## hexagonal gadolinium sesquioxide (P-3m1)
B3LYP results
theoretical energy band gap: 5.9 eV
lab value: Gd2O3 (Ia-3): band gap 5.4 eV (at an unstated temperature)

## wurtzite beryllium selenide
GGA-PBEsol results
ρ: 4.320 g/cc
mean distance to the closest neighbouring atom: 2.220 Å
unit-cell edge length a: 3.618 Å
lattice parameter c: 5.968 Å
mean distance d_avg of the 4 nearest atoms from the Be site: 2.223 Å
lab value: BeSe (F-43m): density 4.32 g/cm³

## orthorhombic TiWO5 (Pmn21), -1% biaxial strain in the (001) plane
GGA-PBE results
longest W–neighbour distance in the first coordination sphere: 2.138 Å
out-of-plane strain normal to (001): 0.855 %

## 3R-tungsten(IV) sulfide
GFN1-xTB (tight binding) results
shear modulus (VRH average): 38.60 GPa
Hill Young's modulus EH: 95.93 GPa
elastic stiffness coefficient c11: 207.2 GPa
elastic stiffness coefficient c12: 39.99 GPa
elastic stiffness coefficient c13: 15.34 GPa
lab value: WS2 (P63/mmc): Young's modulus 302.4 GPa (monolayer)